DFT results

- Hg₃Pb₂Te₅ (I-4m2, #119): r2SCAN (remark: without LO-TO splitting) maximum zone-center phonon frequency (no LO-TO splitting) 130 1/cm
- HgGeCl₆ (R-3, #148): optB88-vdW (remark: without LO-TO splitting) maximum zone-center phonon frequency (no LO-TO splitting) 283 1/cm
- SnClBr₃ (Cc, #9), fixed PtClBr₃ cell: rVV10 (remark: without LO-TO splitting) maximum zone-center phonon frequency (no LO-TO splitting) 323 1/cm
- Si₅C (P-6m2, #187): GFN1-xTB (tight binding) (remark: without LO-TO splitting) maximum zone-center phonon frequency (no LO-TO splitting) 649 1/cm
- AlIrRuHf (F-43m, #216): MACE-MPA-0 (machine-learned potential) (remark: without LO-TO splitting) maximum zone-center phonon frequency (no LO-TO splitting) 287 1/cm
- Sn₃Ga₃Au₂CuZr₃ (P-1, #2), -3% biaxial strain parallel to (010): PET-MAD-S 1.6 (machine-learned potential) (remark: without LO-TO splitting) maximum zone-center phonon frequency (no LO-TO splitting) 244 1/cm
- RuMo₂Nb (Ama2, #40): PBEsol (remark: without LO-TO splitting) maximum zone-center phonon frequency (no LO-TO splitting) 314 1/cm
- BClBrI (P2₁/m, #11), at a pressure of 2 GPa: HSE06+D3 (remark: without LO-TO splitting) maximum zone-center phonon frequency (no LO-TO splitting) 910 1/cm
- Lu₂Ba₂O₅ (P4/mmm, #123): PBEsol (remark: without LO-TO splitting) maximum zone-center phonon frequency (no LO-TO splitting) 723 1/cm
- Ca2Rh3Cu (R-3m): PBEsol (remark: without LO-TO splitting) maximum zone-center phonon frequency (no LO-TO splitting) 266 1/cm
- BaSrTe2 (R-3m), -1.5% uniaxial strain along [11-20]: PBEsol+D3 (remark: without LO-TO splitting) maximum zone-center phonon frequency (no LO-TO splitting) 142 1/cm
- LaCsS₂O₈ (P-3m1, #164): r²SCAN+D3(BJ)-ATM (remark: without LO-TO splitting) maximum zone-center phonon frequency (no LO-TO splitting) 1284 1/cm
- Sn₂Ge₅C (Cmm2, #35), +1.6% biaxial strain parallel to (100): LDA (remark: without LO-TO splitting) maximum zone-center phonon frequency (no LO-TO splitting) 477 1/cm
- Li2Al (Cmcm), on the lattice of Li2Ga: HSE06 (remark: without LO-TO splitting) maximum zone-center phonon frequency (no LO-TO splitting) 443 1/cm
- AlNi₇ (I4/mmm, #139), +1.5% biaxial strain parallel to (100): r2SCAN (remark: without LO-TO splitting) maximum zone-center phonon frequency (no LO-TO splitting) 339 1/cm
- MgSiO3 post-perovskite (Cmcm), +2% uniaxial strain along [010]: r²SCAN+D4 (remark: without LO-TO splitting) maximum zone-center phonon frequency (no LO-TO splitting) 834 1/cm [experiment: unstrained MgSiO3 (R-3): highest zone-centre phonon = 802 cm⁻¹ (powder, 293 K, Raman spectroscopy)]
- Al₂BAs₃ (I-4m2, #119), +0.75% biaxial strain parallel to (001): r2SCAN (remark: without LO-TO splitting) maximum zone-center phonon frequency (no LO-TO splitting) 585 1/cm
- Ga₂Cu₃Y (Cmmm, #65): PET-MAD-S 1.6 (machine-learned potential) (remark: without LO-TO splitting) maximum zone-center phonon frequency (no LO-TO splitting) 276 1/cm
- InHgKBr₆ (P312, #149): PET-OMat-S+D3(BJ) (machine-learned potential) (remark: without LO-TO splitting) maximum zone-center phonon frequency (no LO-TO splitting) 175 1/cm
- HfZrSn (P4/nmm): r2SCAN (remark: without LO-TO splitting) maximum zone-center phonon frequency (no LO-TO splitting) 195 1/cm
- AlSrF₆ (Fm-3m, #225), fixed CaAlF₆ cell: SevenNet-l3i5 (machine-learned potential) (remark: without LO-TO splitting) maximum zone-center phonon frequency (no LO-TO splitting) 643 1/cm
- YMn2Zn (R3m): PBEsol (remark: without LO-TO splitting) maximum zone-center phonon frequency (no LO-TO splitting) 316 1/cm
- Sn₄Ni₂Pd (R-3m, #166), at a pressure of 4 GPa: MACE-MPA-0 (machine-learned potential) (remark: without LO-TO splitting) maximum zone-center phonon frequency (no LO-TO splitting) 211 1/cm
- Zn₄BeSeTe₄ (Imm2, #44), +1.5% biaxial strain parallel to (100): r2SCAN (remark: without LO-TO splitting) maximum zone-center phonon frequency (no LO-TO splitting) 456 1/cm